Simulation summary

Formula & Symmetry & Case & Theory & Remark & Result & experiment \\
\hline
KCa$_{4}$Fe$_{2}$TiSbO$_{11}$ & P2$_{1}$, No. 4 & - & r²SCAN & - & maximum magnetic moment on an individual atom 3.84 Bohr magnetons; μ$_{0M}$ 0.00 T; energy gain of the FM state over the most stable alternative spin configuration -148 meV per magnetic atom & - \\
PbSiO$_{4}$ & I4$_{1}$/amd, No. 141 & - & r²SCAN+rVV10 & - & crystallographic density D$_{x}$ 7.17 g/cm^3; E$_{hull}$ (compound itself excluded from the hull) 117 meV per atom; cohesive energy per atom 5.11 eV per atom & - \\
MgGa$_{14}$TcN$_{16}$ & Cm, No. 8 & - & r²SCAN & - & crystallographic density D$_{x}$ 5.93 g/cm^3; E$_{hull}$ (compound itself excluded from the hull) 78 meV per atom; cohesive energy per atom 4.45 eV per atom & - \\
K$_{3}$Cu(CN)$_{4}$ (tripotassium tetracyanocuprate) & R3c, No. 161 & - & derived from HSE06, and from the study of self-trapping (r²SCAN+rVV10, with the carrier's self-interaction removed), with any spin-orbit correction & - & calculated band gap (including any spin-orbit correction) minus the self-trapped hole level depth 3.54 eV & - \\
CoVO$_{4}$ & Cmcm, No. 63 & - & r²SCAN+U & - & formation energy per atom -1.81 eV per atom & - \\
monoclinic lanthanum disulfide & - & - & r²SCAN+rVV10 & - & crystallographic density D$_{x}$ 4.88 g/cm^3; E$_{hull}$ (compound itself excluded from the hull) -12 meV per atom; cohesive energy per atom 5.64 eV per atom & LaS2 (cubic): density 4.9 g/cm³ (theoretical density); LaS2 (phase not stated): cohesive energy 377.81 kcal/mol \\
MoTe$_{2}$ (molybdenum ditelluride) & P-62c, No. 190 & - & r²SCAN+rVV10 & - & formation energy per atom -0.29 eV per atom & MoTe2 (P21/m): formation enthalpy -84 kJ/mol (powder, 298.15 K, quoted from O'Hare and Hope) \\
LiTiPt$_{2}$ & Fm-3m, No. 225 & (111) face & PBEsol & - & surface energy 1.63 J m⁻² & - \\
Ag$_{8}$MnGa$_{7}$O$_{8}$SeS$_{7}$ & P1, No. 1 & - & r²SCAN & - & formation energy per atom -0.99 eV per atom & - \\
Mg$_{2}$Ni$_{3}$Ga & R-3m, No. 166 & - & r²SCAN & - & bulk modulus B$_{0}$ 126 GPa & - \\
In2HfI6 & P21/c & - & r²SCAN+rVV10 & - & formation energy per atom -0.82 eV per atom & - \\
Ca$_{8}$Mn$_{7}$Si$_{17}$O$_{48}$ & P1, No. 1 & - & r²SCAN+U & - & calculated bandgap 2.59 eV & - \\
monoclinic InGaO$_{3}$ & - & - & a learned potential, on slabs that it relaxed and DFT didn't & - & ⟨γ⟩_Wulff (MLIP-relaxed slabs, not DFT-relaxed) 1.10 J m⁻²; percentage area of the dominant form in the equilibrium habit, from slabs optimised with a machine-learned interatomic potential and not DFT 47 %; flatness of the equilibrium crystal shape from slabs relaxed with a machine-learning potential rather than DFT 1.85; elongation of the Wulff construction from slabs optimized with a machine learning interatomic potential but not with DFT 1.2; equilibrium morphology sphericity (slabs optimised by ML potential, not by DFT) 0.82 & - \\
RbTi2O4 & P-1 & - & r²SCAN, with faces that a learned potential relaxed and DFT didn't & - & energy of formation of a 5 nm nanocrystal based on surface slabs optimised with an ML potential instead of DFT -2.903 eV per atom & - \\
KNa$_{7}$GdGa$_{5}$Ge$_{6}$O$_{24}$(BH$_{4}$)$_{2}$ & P1, No. 1 & - & r²SCAN & the magnetic order is undecided & maximum magnetic moment on an individual atom 6.79 Bohr magnetons; μ$_{0M}$ 0.10 T; energy gain of the FM state over the most stable alternative spin configuration 0.0 meV per magnetic atom & - \\
Ca$_{2}$SnON$_{2}$ & P-3m1, No. 164 & Al$_{Sn}$ & the study of a defect (r²SCAN+rVV10, against HSE06's band edges) & - & mid-gap defect formation energy in the most favourable chemical-potential limit 1.44 eV & - \\
Ir$_{2}$GeSb & P2$_{1}$/m, No. 11 & (101) face & r²SCAN & - & surface energy 1.45 J m⁻² & - \\
NiAl$_{6}$TiO$_{12}$ & R3c, No. 161 & - & r²SCAN & - & bulk modulus B$_{0}$ 242 GPa & - \\
CuAu-I-type Ga$_{2}$SbAs & - & (113) face & r²SCAN+rVV10 & - & surface energy 0.78 J m⁻² & - \\
Sr$_{3}$Ag$_{2}$Ga$_{9}$ & Immm, No. 71 & - & r²SCAN & - & shear elastic modulus 38 GPa; Young's modulus 93 GPa & - \\
dry ice (carbon dioxide) & - & - & r²SCAN+rVV10 & - & formation energy per atom -1.38 eV per atom & - \\
TaSe$_{3}$ (tantalum triselenide) & P2$_{1}$/m, No. 11 & - & r²SCAN+rVV10 & - & crystallographic density D$_{x}$ 8.00 g/cm^3; E$_{hull}$ (compound itself excluded from the hull) 11 meV per atom; cohesive energy per atom 4.86 eV per atom; density of states at the Fermi energy 0.15 per eV per atom & - \\
MgHg$_{2}$CdTe$_{4}$ & I-42m, No. 121 & Ag$_{i}$ & r²SCAN+rVV10 & - & ΔV on adding one Ag atom 17.9 Å³; change in total magnetic moment of the cell on adding one Ag atom 0.00 Bohr magnetons & - \\
Mg$_{3}$ZnO$_{4}$ & P6$_{3}$mc, No. 186 & (11-20) face & r²SCAN & - & surface energy 1.43 J m⁻² & - \\